First-principles data

crystal; space group; system; functional; remark; result; measured
ZrAl2N; Cmmm, #65; -; HSE03; -; calculated bandgap energy 0.00 eV; -
beta-MoGe2; -; -; HSE06; -; V/N 14.8 Å^3/atom; MoGe2 (Pnma): volume = 15.65 Å³/atom (diffraction)
Au5Zn4Ge; P4/mmm, #123; -; HSE06; -; electronic DOS in a window of about ±0.2 eV centered on the Fermi energy 0.193 states/eV per atom; -
ordered Ga0.2Al0.8Sb; I-4m2, #119; -; GGA-PBEsol; -; "orientationally averaged effective hole mass (harmonic average) 0.144 m_e; G_Hill 29.28 GPa; VRH Young's modulus 74.28 GPa; c11 97.89 GPa; c12 22.75 GPa"; -
AgAlSe2; Ama2; on the lattice of AgGaSe2; r²SCAN; -; "mean nearest-neighbour (NN) spacing 2.431 Å; Al-site bond length averaged over the 4 nearest neighbours 2.454 Å"; -
Hg3SnS4; Pm-3m, #221; -; PET-MAD-S 1.6 (machine-learned potential); -; "G_Hill 19.48 GPa; VRH Young's modulus 53.39 GPa; c11 90.38 GPa; c12 57.89 GPa; c44 21.99 GPa; νH 0.370"; -
NpCuPO; P4/nmm; -; r²SCAN; -; "electronic DOS in a window of about ±0.2 eV centered on the Fermi energy 0.502 states/eV per atom; spin polarization P close to the Fermi level 87.24 %; max. atomic spin moment ms 3.207 μB"; -
wurtzite-stannite Cu2CdSiS4; -; +0.75% (010) biaxial strain; PBEsol0; -; calculated min. direct gap 2.923 eV; unstrained Cu2CdSiS4 (orthorhombic, Pmn21): band gap = 2.45 eV
Ta2W3Nb2; R-3m, #166; -; PET-OMat-S (machine-learned potential); -; incompressibility 223 GPa; -
C7H3IN4; P21, #4; at 1.5 GPa; GLLB-SC; -; orientationally averaged effective hole mass (harmonic average) 1.812 m_e; -
SnS2; P21/c, #14; -2% (100) biaxial strain; HSE06+D3; -; "unit cell dimension a 6.405 Å; lattice parameter b 8.653 Å; cell parameter along the c axis 6.266 Å; density ρ 3.555 g/cm³; mean nearest-neighbour (NN) spacing 2.392 Å; shortest center-to-vertex distance in the Sn coordination polyhedron 2.385 Å"; unstrained SnS2 (α): density = 4.5 g/cm³
RbMnBiCl6; P312, #149; at the lattice parameters of CsMnBiCl6; TASK; -; calculated bandgap energy 4.48 eV; -
Fe2InSi; P4/mmm, #123; -; r²SCAN; doubtful: it relaxed to a cell whose proportions differ from the given one's by over 8%; V/N 13.7 Å^3/atom; -
Ba3NbFe2S9; P-3m1, #164; at 0.5 GPa; r²SCAN; -; total magnetic moment per atom 0.58 μB/atom; -
Co2Pt2Ni3; C2/m; +0.8% uniaxial strain along [010]; r²SCAN; -; total magnetic moment per atom 1.00 μB/atom; -
NaGaBi; C2/m, #12; -; GGA-PBEsol; -; lowest ω_opt(Γ) (< 0 if imaginary) 46.29 cm^-1; -
La2TiGeO7; Cmc21, #36; [001]–[100] shear strain: +4.5%; GGA-PBEsol; -; calculated min. direct gap 2.654 eV; -
VTi2; Fd-3m; -; MACE-MPA-0 (machine-learned potential); -; lowest ω_opt(Γ) (< 0 if imaginary) -128.9 cm^-1; -
La2Rh4PdBi3; P-4m2, #115; -; HSE06; -; lowest ω_opt(Γ) (< 0 if imaginary) 39.12 cm^-1; -
Fe2Rh5Cu; I4/mmm; -; BEEF-vdW; -; V/N 13.7 Å^3/atom; -
C10H8BCl2N2; P-1, #2; -; HSE06+D3(BJ); -; calculated min. direct gap 0.422 eV; -
1T-ZrTe2; P-3m1, #164; -2% uniaxial deformation along [11-20]; v2-sregTM; -; calculated bandgap energy 0.00 eV; -
PbS; Amm2, #38; -; HSE06; -; "unit cell dimension a 4.115 Å; cell parameter along the c axis 8.585 Å; density ρ 6.122 g/cm³; mean nearest-neighbour (NN) spacing 2.731 Å; shortest center-to-vertex distance in the Pb coordination polyhedron 2.727 Å; longest Pb–neighbour distance in the first coordination sphere 3.239 Å"; PbS (galena, Fm-3m): density = 7.596 g/cm³ (calculated from lattice constants, X-ray cell)
Au2GaSn2; Cmc21; -2.4% uniaxial strain along [010]; LDA; -; electronic DOS in a window of about ±0.2 eV centered on the Fermi energy 0.260 states/eV per atom; -
LaNbO4; I41/amd; -; r²SCAN; doubtful; orientationally averaged effective hole mass (harmonic average) 1.741 m_e; -
YTaO4; Cmc21; on the lattice of BiTaO4; BEEF-vdW; doubtful; electron effective mass 1.73 m_e; -
CH7N7O4; Pc, #7; +2.4% (001) biaxial strain; rVV10; -; "total energy per atom referenced to zero strain 0.529 meV per atom; average of the two in-plane principal stresses (tension taken as positive) 0.379 GPa"; -
MgZnMo2O8; P2, #3; -; HSE06@PBE; -; calculated bandgap energy 4.22 eV; -
LuLiSn2; P4/nmm; -; WC; -; formation energy per atom -0.46 eV atom⁻¹; -
MgTiCu4; F-43m; -; MS0; -; formation energy per atom -0.12 eV atom⁻¹; -
NiGe2; C2/m; +1.5% uniaxial strain along [100]; r²SCAN; -; "longest Ni–neighbour distance in the first coordination sphere 2.593 Å; average strain perpendicular to the loading direction -0.471 %"; -
Cs2InI5; P4/mmm, #123; -; LDA; -; calculated min. direct gap 0.385 eV; -